Formula  Symmetry  Case  measured  Theory  Remark  Result
ZrCuRbS3  Cmcm, No. 63  -  band gap 1.44 eV (diffuse reflectance)  optB88-vdW  -  calculated energy band gap 0.66 eV
NiBa3Sb2O9  P63mc, No. 186  -  volume 14.15 Å³/atom (diffraction)  PBE  -  cell volume per atom 14.4 Å³/atom
CrB-type ScSi  -  -  a = 3.988, b = 9.882, c = 3.659 Å (powder, experimental cell quoted from ICSD 42946, on the paper's own axes)  PBEsol  -  cell parameter a 3.948 Å; unit-cell edge length b 9.822 Å; c 3.639 Å
LiBa4Ga5Se12  P-421c  -  volume 27.35 Å³/atom (93 K, diffraction)  PBEsol  -  cell volume per atom 27.1 Å³/atom
chalcopyrite AgInSe2  I-42d  -  a = 6.102, c = 11.69 Å (chalcopyrite, 298 K)  r2SCAN+D4  -  cell parameter a 6.131 Å; c 11.807 Å
cubic perovskite BaLiF3  -  at the r2SCAN geometry  -  r2SCAN with independent particles and r2SCAN's gap  -  electronic part of the relative permittivity (ε_el) 2.56
lacunar spinel V4AlS8  F-43m, No. 216  -  -  r2SCAN+rVV10  -  cell volume per atom 17.3 Å³/atom
ZnDyCsTe3  Cmcm, No. 63  -  band gap 2.12 eV (approximate value)  HSE06+D3  4f levels left out  calculated energy band gap 1.92 eV
beta-FeB  Pnma  -  Young's modulus 343 GPa (298 K), Poisson's ratio 0.15  AM05  -  polycrystalline shear modulus G 145 GPa; Young's modulus of a randomly oriented polycrystal 378 GPa; effective isotropic Poisson ratio 0.304; elastic tensor component C11 402 GPa; elastic tensor component C12 299 GPa; elastic tensor component C13 205 GPa
PbFCl-type BiOBr  -  -  a = 3.926, c = 8.103 Å (PbFCl type, 298 K)  r2SCAN+D3  -  cell parameter a 3.918 Å; c 8.201 Å
alpha-KNO3  -  -  refractive index 1.44 (orthorhombic nitre, at 589 nm, mean refractive index), size of the birefringence 0.17 (orthorhombic nitre, at 589 nm)  BLYP  of the electrons alone, at long wavelengths  refractive index (RI) 1.42; linear birefringence 0.163
wurtzite ZnO  P63mc  -  formation enthalpy -350.46 kJ/mol (zincite, 298 K)  vdW-DF3-opt2  -  heat of formation -1.58 eV/atom